Computed values

When intermetallic NbRh3 (space group No. 194) is calculated with HISS+SOC, the mean atomic volume is 14.1 Å^3/atom. Experiment gives NbRh3 (Pm-3m) a volume of 14.34 Å³/atom (diffraction).
We ran MACE-MPA-0 (machine-learned potential) on hcp Ga and found that its mean atomic volume is 18.9 Å^3/atom. In the lab, Ga (Cmcm) shows a volume of 18.68 Å³/atom (257 K, diffraction).
When ZnCrSi4O10 (space group No. 130) is calculated with r²SCAN, the mean atomic volume is 12.0 Å^3/atom.
When the lutetium lead carbide Lu3PbC (space group No. 221) is calculated with LAK, the mean atomic volume is 22.6 Å^3/atom.
We ran MACE-MPA-0 (machine-learned potential) on the yttrium iridium boride YIr2B2 (space group No. 70) (remark: doubtful: it relaxed to a cell whose proportions differ from the given one's by over 8%) and found that its mean atomic volume is 14.8 Å^3/atom. Measurements on YIr2B2 (Fddd) find a volume of 14.40 Å³/atom (diffraction).
When the lanthanum yttrium oxide LaY2O4 (space group No. 63) is calculated with MACE-MPA-0 (machine-learned potential), the mean atomic volume is 15.1 Å^3/atom.
We ran r²SCAN on intermetallic PtFe (space group No. 166) and found that its mean atomic volume is 14.0 Å^3/atom. Experiment gives PtFe (P4/mmm) a volume of 13.70 Å³/atom (diffraction).
We ran rev-vdW-DF2 on FeGe2F6 (space group No. 2) and found that its mean atomic volume is 15.8 Å^3/atom.
When demicheleite-(Br) (BiSBr) ((010) biaxial strain, ε = +3.6%) is calculated with rev-vdW-DF2, the mean atomic volume is 28.9 Å^3/atom. In experiments on unstrained BiSBr (Pnma), the volume is 26.00 Å³/atom (diffraction).
We ran HSE on In2GaAlN4 (space group Amm2) (+0.5% uniaxial strain along [100]) and found that its mean atomic volume is 13.0 Å^3/atom.
When theta-Al2Cu ((100) biaxial strain, ε = -1.2%) is calculated with SevenNet-0 (machine-learned potential), the mean atomic volume is 14.7 Å^3/atom. Measurements on unstrained Al2Cu (I4/mcm) find a volume of 14.96 Å³/atom (diffraction).
When 1T-HfS2 (space group P-3m1) (-1% uniaxial strain along [0001]) is calculated with CHGNet 0.3.0+D3(BJ) (machine-learned potential), the mean atomic volume is 21.7 Å^3/atom.
We ran GGA-PBEsol on Ca2In (space group Pnma) (-1% biaxial strain in the (001) plane) and found that its mean atomic volume is 30.4 Å^3/atom. When unstrained Ca2In (Pnma) is measured, the volume is 32.53 Å³/atom (diffraction).
We ran rVV10 on CrBrI2 (space group No. 63) (remark: not the ground state) and found that its mean atomic volume is 32.9 Å^3/atom.
We ran MACE-MPA-0 (machine-learned potential) on Hf5Fe (space group C2/m) (+1.5% uniaxial strain along [001]) and found that its mean atomic volume is 20.0 Å^3/atom.
When intermetallic TaWRh4Ni2 (space group No. 5) is calculated with GGA-PBEsol, the mean atomic volume is 13.4 Å^3/atom.